Computed values

[HSE06] β-TeO3: volume = 12 Å³ per atom [expt.: volume = 11.27 Å³/atom (diffraction)]
[r2SCAN+rVV10] ZnTlP (P63/mmc): volume = 23 Å³ per atom
[optB86b-vdW] Bi2Na4Te (I4/mmm): volume = 30 Å³ per atom
[r2SCAN+D4] Nb2O2Br3Cl (P1): volume = 23 Å³ per atom
[r2SCAN] Ni4CaB (P6/mmm): volume = 12 Å³ per atom [expt.: volume = 12.68 Å³/atom (diffraction)]
[LDA] Pd2LaSi2 (I4/mmm): volume = 17 Å³ per atom
[r2SCAN] Cu2Ca3N3 (I4/mmm): volume = 15 Å³ per atom
[r2SCAN+rVV10] Cu2SrGeSe4 (Ama2): volume = 23 Å³ per atom